Simulation summary

Compound	Space group	Case	Functional	Remark	Result	measured
Mg2Zn2TeSe3	R3m	-	GGA-PBE	-	E$_f$ -0.82 eV/atom	-
Fe$_5$Si$_3$	P6$_3$/mcm, no. 193	under biaxial strain of -3.6% in the (0001) plane	LDA	-	density of states within about 0.4 eV of the Fermi energy 0.871 states/eV per atom; spin polarization near the Fermi level -34.45 %; maximum local spin moment 1.670 Bohr magnetons	unstrained Fe5Si3 (Mn5Si3 type, P63/mcm): ordered moment 1.05 μB (for Fe, one of two inequivalent Fe sites)
C$_7$Ge	P-43m, no. 215	under biaxial strain of -1% in the (001) plane	PET-MAD-S 1.6+D3(BJ) (machine-learned potential)	-	cell volume per atom 7.0 Å³/atom	-
wurtzite InAs	P63mc	-	GGA-PBE	without LO-TO splitting	highest Γ-point phonon frequency 203 cm-1	InAs (P63mc): highest zone-centre phonon 217.2 cm⁻¹ (nanostructure, 78 K, Raman scattering)
O$_{12}$TeY$_6$	R-3, no. 148	-	GGA-PBEsol	-	calculated min. direct gap 2.729 eV	-
CuO$_2$Sn	P4mm, no. 99	under biaxial strain of -1.5% in the (001) plane	LDA	-	cell volume per atom 14.7 Å³/atom	-
AsGa	P6$_3$/mmc, no. 194	external pressure of 4 GPa	r²SCAN	-	calculated electronic band gap 0.00 eV	AsGa (sphalerite, F-43m) at ambient pressure: band gap 1.42 eV (298 K)
Al$_2$GaN$_4$Y	C2/m, no. 12	-	LDA	-	hole effective mass (harmonic mean over directions) 0.465 m0	-
SrNi2Sb2	P-4m2	-	MACE-MPA-0 (machine-learned potential)	-	cell volume per atom 22.9 Å³/atom	-
Ti2AgZn	P4/mmm	-	vdW-DF	-	calculated electronic band gap 0.00 eV	-
CHfNZr	R3m, no. 160	-	r²SCAN	-	density of states within about 0.2 eV of the Fermi energy 0.223 states/eV per atom; mean Fermi speed 8.994 10⁵ m/s	-
AsBiNa$_6$	P-6m2, no. 187	-	GGA-PBEsol	-	E$_f$ -0.38 eV/atom	-